Formula, Space group, Case, Method, Remark, Result, experiment
SbF3, Fm-3m, -, mBJ, -, orientationally averaged effective hole mass (harmonic average) 1.022 m₀, -
AuAgCd2, "Pmm2, orthorhombic", -, DFT (PBEsol), -, E_f -0.14 eV per atom, -
Hf2Zr2SnS10, P-3m1, -, PBE0@PBE, -, calculated band-gap energy 2.38 eV, -
lithium hexafluoromanganate(IV), "P-31c, trigonal", +4.5% uniaxial strain parallel to [0001], PBEsol+U, -, largest local spin magnetic moment μ_spin 2.859 μ_B, -
WMoS2Se2, "P-6m2, hexagonal", -, PBE+D3(BJ), -, m_e* 0.50 m₀, -
AlBNP, "P-6m2, hexagonal", -2% uniaxial strain parallel to [11-20], HSE06@PBE, -, calculated E_g^dir 0.772 eV, -
L12 Ni3Fe, "Pm-3m, cubic", "+2.4% (001) biaxial strain, out-of-plane dimension fixed", DFT (PBEsol), -, density of states N(E) averaged over approximately E_F ± 0.2 eV 0.769 states/eV per atom; average band velocity magnitude at E_F 3.132 10⁵ m/s; spin polarization near E_F -60.56 %; largest local spin magnetic moment μ_spin 2.889 μ_B; total energy per atom referenced to zero strain 17.14 meV per atom; ⟨σ_∥⟩ (tension positive) 10.33 GPa, "unstrained Ni3Fe (Pm-3m): ordered moment 2.75 μB (for Fe, neutron diffraction)"
Hf2SnNbO8, "Amm2, orthorhombic", -, DFT (PBE), doubtful: it includes the strain energy of another functional's geometry, E_f -2.65 eV per atom, -
CdSbAlS4, "I-4, tetragonal", P = 6 GPa, DFT (PBE), -, atomic volume 22.2 A^3/atom, -
PbAs2Sb2O9, "I4/mmm, tetragonal", P = 2.5 GPa, PET-OMat-S (machine-learned potential), -, atomic volume 15.2 A^3/atom, -
sodium yttrium tetrafluoride, "R-3m, rhombohedral", -, PET-MAD-S 1.6 (machine-learned potential), -, min. optical phonon freq. at Γ (imag. as negative) 113.4 cm^-1, -
In6P2As3Sb, "Cm, monoclinic", -, PET-OMAD-S (machine-learned potential), -, atomic volume 28.2 A^3/atom, -